MACE-MPA-0 (machine-learned potential) run on Ba2TiNbO6 (Fm-3m) finished: ΔEf = -3.09 eV atom⁻¹
PBE+U run on CrNi3Ag3O8 (No. 166) finished: ΔEf = -1.03 eV atom⁻¹
DFT-PBEsol run on ordered Ba0.5Sr0.5TiO3 (No. 8), +3% isotropic strain within the (001) plane finished: computed smallest valence-to-conduction band gap at the same k-point = 2.812 eV; vs lab value: Ba0.5Sr0.5TiO3 (alloy, Pm-3m): smallest direct gap 3.96 eV (film, optical transmittance)
PET-OMat-S (machine-learned potential) run on Cd2SSe (P3m1), +1.6% biaxial strain in the (10-10) plane finished: ΔE vs. the undeformed cell = 3.149 meV/atom, mean in-plane stress σ∥ (positive = tensile) = 1.123 GPa
HSE06@PBE run on AlGa2YN4 (No. 6), -1.6% isotropic strain within the (001) plane finished: computed smallest valence-to-conduction band gap at the same k-point = 3.014 eV
PBE+D3+SOC run on CsCu3S2 (P-3m1), -4.5% uniaxial strain along [1-100], other dimensions held finished: hole effective mass mh* harmonically averaged over directions = 0.651 m₀
DFT-PBEsol run on PbNa2ClF6 (No. 225) finished: V/N = 20.6 Å3/atom
RPBE run on MnPtNi2 (Cmmm) (remark: not the ground state) finished: density of states N(E) averaged over approximately EF ± 0.2 eV = 0.817 states/eV per atom, average Fermi velocity = 3.485 10⁵ m/s, spin polarisation in the vicinity of the Fermi level = -9.11 %, highest spin magnetic moment among all atomic sites = 3.475 μ_B
DFT-PBEsol run on Ga4N2PAs (No. 6) finished: V/N = 16.1 Å3/atom
PET-OMat-S (machine-learned potential) run on cubic Laves phase Pt2Na finished: V/N = 18.1 Å3/atom; vs lab value: volume 17.45 Å³/atom (diffraction)
PBE+U run on V2Sr2BaO6 (No. 12) finished: total magnetic moment per atom = 0.36 μB/atom
SevenNet-0 (machine-learned potential) run on Ni2Fe (No. 139) finished: ΔEf = 0.00 eV atom⁻¹
r²SCAN+rVV10 run on H4GaNF4 (No. 140) (remark: doubtful: it includes the strain energy of another functional's geometry) finished: ΔEf = -1.77 eV atom⁻¹
PET-OMAD-S (machine-learned potential) run on Sc3B2N5 (No. 139) finished: ΔEf = -0.61 eV atom⁻¹
DFT-PBE run on ordered In0.25Ga0.75N (No. 156), +1% isotropic strain within the (0001) plane finished: ΔE vs. the undeformed cell = 2.570 meV/atom, mean in-plane stress σ∥ (positive = tensile) = 3.158 GPa
PBE0@PBE run on germanium(II) fluoride (No. 62), +1.5% isotropic strain within the (010) plane finished: computed smallest valence-to-conduction band gap at the same k-point = 6.341 eV
DFT-PBEsol run on 4H-metallic silver (No. 194), +1.5% strain along [1-100], no Poisson relaxation finished: density of states N(E) averaged over approximately EF ± 0.2 eV = 0.275 states/eV per atom, average Fermi velocity = 13.49 10⁵ m/s, ΔE vs. the undeformed cell = 1.857 meV/atom, uniaxial stress (tension positive) = 2.420 GPa
PET-OMAD-S (machine-learned potential) run on MoNbS3 (No. 11) finished: V/N = 16.6 Å3/atom
DFT-r2SCAN run on ordered KAgSi0.5Ge0.5O3 (No. 5) finished: ΔEf = -1.68 eV atom⁻¹
DFT-r2SCAN run on MoAs (I41md) (remark: without LO-TO splitting) finished: maximum zone-center phonon frequency (no LO-TO splitting) = 286 cm⁻¹
r²SCAN+D4 run on copper(II) metasilicate (No. 31), P = 0.5 GPa finished: density of states N(E) averaged over approximately EF ± 0.2 eV = 0.293 states/eV per atom
vdW-DF run on NbTiO4 (No. 119) finished: total magnetic moment per atom = 0.11 μB/atom
DFT-r2SCAN run on lonsdaleite elemental silicon finished: lowest zone-centre optic mode frequency (negative when imaginary) = 109.4 cm⁻¹
DFT-PBE run on Sr2OCl2 (No. 65), P = 6 GPa finished: computed smallest valence-to-conduction band gap at the same k-point = 3.747 eV